DFT results

When W3MoSi8 in C2/m is calculated with LDA, the near-Fermi-level density of states (DOS, window half-width ≈ 0.4 eV) is 0.126 states/eV per atom. We ran PBEsol on Hf1 N2 Zr1 in P4/mmm and found that its near-Fermi-level density of states (DOS, window half-width ≈ 0.2 eV) is 0.299 states/eV per atom and its mean Fermi speed is 10.51 10⁵ m/s. When CaTiO3 in R3m is calculated with GW (G0W0 from PBE), the calculated smallest direct gap is 4.713 eV. Experiment gives CaTiO3 (orthorhombic perovskite, Pnma) a smallest direct gap of 3.5 eV (Gamma-Gamma, approximate). We ran PBE+D3(BJ) on Ga2 Se1 Te1 in P3m1 and found that its hole effective mass mh* harmonically averaged over directions is 0.119 m0, its G_VRH is 18.76 GPa, its polycrystalline Young's modulus (Hill) is 46.42 GPa, its elastic stiffness constant C11 is 80.91 GPa and its elastic stiffness constant C12 is 22.39 GPa. We ran LDA on Sr3Co2O5Cl2 in I4/mmm (+1.5% uniaxial strain along [110]) (remark: doubtful) and found that its net magnetization is 0.30 μB/atom. We ran PBEsol on copper silver selenide (AgCuSe) in Cmcm ([001], [100] shear strain component = +5.4%) (remark: without LO-TO splitting) and found that its maximum zone-center phonon frequency (no LO-TO splitting) is 231 cm-1. When Bi1 N4 Sc2 Ta1 in P-6m2 is calculated with PBE, the V/N is 12.4 Å³ per atom. When a 2D sheet of Ga1 In2 Te3 is calculated with HSE06@PBE, the E_vac − E_CBM is 3.46 eV. We ran PBE on In2Ga2Al3P7 in I-4m2 and found that its formation energy is -0.44 eV per atom. When copper thiophosphate (Cu3PS4) in Pmn21 is calculated with PBEsol, the V/N is 16.9 Å³ per atom. As measured, it has a volume of 17.52 Å³/atom (diffraction). We ran LDA on Bi1 In1 Ni1 Zn1 in P3m1 (+1.5% equibiaxial strain in (0001), other strain components zero) and found that its near-Fermi-level density of states (DOS, window half-width ≈ 0.2 eV) is 0.394 states/eV per atom, its mean Fermi speed is 8.042 10⁵ m/s, its strain energy per atom is 5.153 meV per atom and its average in-plane stress (σxx + σyy)/2 (tensile > 0) is 2.733 GPa. We ran SCAN on C2 Li1 O6 V1 in R32 and found that its net magnetization is 0.20 μB/atom. When Au2 Li1 in P-3m1 is calculated with PBE (remark: doubtful), the V/N is 16.8 Å³ per atom. We ran PBE on Cl1 Cs1 I2 Sn1 in Pmmm (uniaxial [010] strain of -1.5%) and found that its lattice constant a is 4.664 Å, its unit-cell edge length b is 5.452 Å, its c lattice constant is 8.559 Å, its ρ_calc is 4.127 g/cm^3, its ⟨dNN⟩ is 3.215 Å and its shortest Cl–X distance (X in the first shell) is 2.726 Å. We ran PBEsol on lithium hexafluoroaurate (LiAuF6) in R-3 (ε_biax = -0.8% in the (0001) plane) and found that its strain along the (0001) plane normal is 0.577 %. When Ge1 Hf1 O7 Sc2 in Cm is calculated with HSEsol, the calculated smallest direct gap is 6.260 eV.